Calculated properties

* CsCu5Se3 in Pmma: DFT (r2SCAN) unit cell dimension a 10.07 angstrom, b lattice parameter 4.044 angstrom, lattice parameter c 9.114 angstrom, density ρ 6.154 g/cm3, mean nearest-neighbour (NN) spacing 2.532 angstrom, separation of the closest pair of atoms 2.360 angstrom [lab value: a = 9.991, b = 4.098, c = 9.007 Å (300 K, diffraction, on the paper's own axes)]
* Sb₃Se₂ in C2/m, monoclinic: DFT (r2SCAN) unit cell dimension a 7.156 angstrom, b lattice parameter 4.143 angstrom, lattice parameter c 10.19 angstrom, density ρ 6.086 g/cm3, mean nearest-neighbour (NN) spacing 2.871 angstrom, mean bond length at the Se site for 6-fold coordination 3.143 angstrom
* PSb₃Sn₂Zn₂ in C2, monoclinic, point defect Ga_{Sn}, sublattice concentration 1/8: DFT (r2SCAN) unit cell dimension a 13.67 angstrom, b lattice parameter 6.113 angstrom, lattice parameter c 6.097 angstrom, mean dopant–neighbour distance over the 4 closest atoms 2.604 angstrom, lattice volume change on a per-atom basis -1.589 %
* vacancy-ordered double perovskite cesium hexachlorotellurate: DFT (r2SCAN) unit cell dimension a 10.54 angstrom [lab value: a = 10.47 Å (K2PtCl6 type (J1_1))]
* Ba2YHfO6 in Fm-3m: DFT (r2SCAN) unit cell dimension a 8.595 angstrom
* Hf₂NiPdSi₄ in Pm, monoclinic: DFT (r2SCAN) unit cell dimension a 6.023 angstrom, b lattice parameter 3.033 angstrom, lattice parameter c 6.811 angstrom
* Ba₃O₉Sc₂Ta in P-3m1, trigonal: DFT (r2SCAN) unit cell dimension a 5.850 angstrom, lattice parameter c 7.191 angstrom
* AlNb₂Sc in P4/mmm, tetragonal, point defect Zr_{Sc}, sublattice concentration 1/8: DFT (r2SCAN) unit cell dimension a 4.012 angstrom, lattice parameter c 4.580 angstrom, mean dopant–neighbour distance over the 12 closest atoms 2.980 angstrom, lattice volume change on a per-atom basis 0.157 %